compound	symmetry	theory	cell volume per atom [Å^3/atom]	experiment
Rb2RuONI5	Pnma	r2SCAN+rVV10	34.0	-
ZB gallium arsenide	-	HSE	22.9	volume 22.59 Å³/atom (diffraction)
monoclinic V₂O₅H₃	Cm, no. 8	r2SCAN+D4	8.5	-
orthorhombic Pt₅CoFe₂	Pbam, no. 55	r²SCAN	14.2	-
monoclinic Cu₇Ni₃	C2/m, no. 12	r2SCAN+rVV10	10.9	-
PbSb2O6	P-31m	HSE	14.8	volume 14.49 Å³/atom (diffraction)
tetragonal AuAg₄Li₄	I4/mmm, no. 139	r²SCAN	15.6	-
triclinic MoCd₁₆Hg₁₅O₁₆Se₁₆	P1, no. 1	r²SCAN	21.5	-
orthorhombic VBiCaO₅	Pbca, no. 61	r2SCAN+U	14.8	volume 14.78 Å³/atom (diffraction)
orthorhombic Al₂InP₃	Imm2, no. 44	r²SCAN	22.1	-
hexagonal VTiSiC	P-6m2, no. 187	r²SCAN	12.0	-
hexagonal AlInO₃	P6₃/mmc, no. 194	r2SCAN+rVV10	10.8	-